According to PET-OMat-S (machine-learned potential), CoNi12Ag3 (P4/mmm) has a volume of 12.0 Å³ per atom.
At the PET-OMat-S (machine-learned potential) level, epsilon-Ag3Sn (Pmmn) (+2% biaxial strain in the (100) plane) shows a volume of 19.8 Å³ per atom. Measurements on unstrained Ag3Sn (Pmmn) find a volume of 18.49 Å³/atom (diffraction).
According to r2SCAN+D3(BJ), C2H7N3O2 (P-1) (at 3 GPa) has a volume of 7.0 Å³ per atom. Experiment gives C2H7N3O2 (P-1) at ambient pressure a volume of 7.98 Å³/atom (293 K, diffraction).
At the r2SCAN+D3(BJ) level, As2PTe3 (Cm) shows a volume of 26.3 Å³ per atom.
At the r²SCAN level, In2Ga2Al3Sb7 (R3m) shows a volume of 30.9 Å³ per atom.
At the rev-vdW-DF2 level, Ge2Al2S5 (P-3m1) shows a volume of 19.0 Å³ per atom.
According to PET-MAD-S 1.6 (machine-learned potential), TiAgF6 (Fm-3m) has a volume of 16.8 Å³ per atom. As measured, TiAgF6 (P-1) has a volume of 14.10 Å³/atom (diffraction).
At the rVV10 level, ordered ZrS1.5Se0.5 (Fmm2) (at a pressure of 16 GPa) shows a volume of 17.2 Å³ per atom.
According to MACE-MPA-0+D3(BJ) (machine-learned potential), RbErS2 (R-3m) (at a pressure of 6 GPa) has a volume of 23.6 Å³ per atom. Experimentally, RbErS2 (R-3m) at ambient pressure has a volume of 26.67 Å³/atom (293 K, diffraction).
According to r2SCAN+rVV10, urea phase I (CH4N2O) (at a pressure of 4 GPa) has a volume of 7.5 Å³ per atom. Measurements on CH4N2O (P-421m) at ambient pressure find a volume of 9.11 Å³/atom (293 K, diffraction).
At the AM05 level, Cd2WMoN4 (P-6m2) shows a volume of 11.2 Å³ per atom.
According to HSE, Na2CdSnSSe3 (Cm) has a volume of 29.7 Å³ per atom.
At the GGA-PBEsol level, Mg3Hg2SeTe4 (R3m) ((0001) plane strained biaxially by -2%) shows a volume of 31.7 Å³ per atom.
According to mBEEF, K2NiF4-type calcium orthogermanate (I4/mmm) (+0.5% axial strain in the [110] direction) has a volume of 11.9 Å³ per atom. As measured, unstrained Ca2GeO4 (Pnma) has a volume of 14.46 Å³/atom (295 K, diffraction).
At the PET-OMat-S (machine-learned potential) level, Ta2Mn3Al (P4/mmm) shows a volume of 13.8 Å³ per atom.
At the r²SCAN level, HfZr2O (C2) (at a pressure of 9 GPa) shows a volume of 16.7 Å³ per atom.
At the rVV10 level, C16H6Cl2N4 (P21/c) (at a pressure of 2 GPa) shows a volume of 10.1 Å³ per atom. Experiment gives C16H6Cl2N4 (P21/c) at ambient pressure a volume of 11.69 Å³/atom (296 K, diffraction).
At the HSEsol+SOC level, ZrGaAl2 (P4/mmm) shows a volume of 16.6 Å³ per atom.
According to rSCAN, thortveitite-type scandium disilicate (at a pressure of 10 GPa) has a volume of 10.9 Å³ per atom. Experimentally, Sc2Si2O7 (C2/m) at ambient pressure has a volume of 11.47 Å³/atom (diffraction).
At the vdW-DF-cx level, Ta2Zn (Fmmm) shows a volume of 16.5 Å³ per atom.
According to r²SCAN, Rh4Ni3PtGe4 (P-43m) (at a pressure of 9 GPa) has a volume of 14.1 Å³ per atom.
According to GGA-PBEsol, CdSn3S3Se (R3m) has a volume of 23.4 Å³ per atom.
At the GGA-PBEsol level, Sn2Cd4Se3Te3 (Cm) shows a volume of 31.4 Å³ per atom.
At the GGA-PBEsol level, LuCu2Si (Cmcm) (-1% biaxial strain in the (100) plane) shows a volume of 15.1 Å³ per atom.
At the PET-OMat-S (machine-learned potential) level, Sr3VN3 (Cmcm) shows a volume of 19.0 Å³ per atom.
According to r2SCAN+D3(BJ), C6H10Te6 (C2) (at a pressure of 6 GPa) has a volume of 12.9 Å³ per atom.
According to GGA-PBEsol, CsAgGeF6 (P312) has a volume of 19.7 Å³ per atom.
At the PET-OMat-S (machine-learned potential) level, ordered Hf0.6Ti0.4O2 (R-3m) shows a volume of 10.3 Å³ per atom.
At the AM05 level, Hg3Zn5S7Se (P3m1) shows a volume of 22.4 Å³ per atom.
According to CHGNet 0.3.0 (machine-learned potential), CoWF6 (R-3) has a volume of 14.5 Å³ per atom.
At the GGA-PBEsol level, Ti3Ga4 (Immm) shows a volume of 15.5 Å³ per atom.
According to HSE, ordered PtSe0.125S0.875 (P1) (-1.6% axial strain in the [010] direction) has a volume of 17.2 Å³ per atom.